How well do first-principles methods describe C12H12Br6N6Re (P-1)?

Volume. Calculations give 13.29 Å³/atom with r2SCAN+rVV10. Measurements give 13.48 Å³/atom (287 K, diffraction).